1. ScNb₂VB₄ in Amm2: PBE bulk modulus 218 GPa
2. TiTaS2 in Imm2, (100) surface, 8.2 Å film: PBE mean NN distance 2.454 Å, vertical distance between the film's topmost and bottommost nuclei 6.987 Å, shortest interatomic contact 2.410 Å
3. ordered W₀.₇₅Mo₀.₂₅Se₂ in Imm2: r²SCAN0 calculated largest eigenvalue gap in the neighborhood of the Fermi level 2.193 eV, calculated E_LUMO − E_HOMO 2.193 eV
4. ordered Hg₀.₄Zn₀.₆S (11-20) surface in R3m, 3.9 Å thin film: PBEsol EA 3.85 eV
5. V₂AlC MAX phase in P6₃/mmc, In dopant on an Al site, 1 in every 8 substituted: SevenNet-l3i5 (machine-learned potential) substitutional energy 0.71 eV
6. ordered Ge₀.₅Si₀.₅O₂ in Pc, neutral H in an interstitial position, 24-atom supercell, elemental reference states: PBE formation enthalpy 1.79 eV
7. TiSi₃C₄ in P3m1: PBEsol formation energy per atom -0.17 eV per atom
8. monoclinic Ag₂CO₃ (001) surface, 9.8 Å thin film: PBE VBM depth below vacuum 6.17 eV
9. BiSb3Se2Te4, sheet: PBE0@PBE EA 3.92 eV
10. HfNb₃C₄ in R-3m, neutral C self-interstitial, 32-atom supercell, elemental reference states: r2SCAN (remark: doubtful: it includes the strain energy of another functional's geometry) formation enthalpy 5.10 eV
11. ordered HgS₀.₆Te₀.₄ (11-20) surface in R3m, 6.6 Å thin film: r2SCAN surface formation energy 0.15 J m⁻²
12. GaAlAsSb in P3m1, (11-20) surface, 8.3 Å film: PBEsol EA 4.06 eV
13. Zn₃Tl₃Al₂GaO₁₂ in Cm: PBE (remark: doubtful) directionally averaged hole effective mass (harmonic mean) 2.108 m_e
14. ordered Hf₀.₅Zr₀.₅S₂ in P2/m, 2D sheet, thickness of 2 layers: PBE+D3(BJ) mean NN distance 2.545 Å, distance between the outermost atomic planes 8.687 Å, mean layer spacing 5.767 Å
15. CaB₆ in Pm-3m: PBEsol volume per atom 10.1 A^3/atom [experiment: volume = 10.21 Å³/atom (diffraction)]
16. ordered Ge₀.₇₅Sn₀.₂₅ (10-10) surface in P-3m1, film thickness: 7.2 Å, termination: H: PBEsol E_surf with the bulk solid and H₂ molecules as reference states 0.329 J m⁻²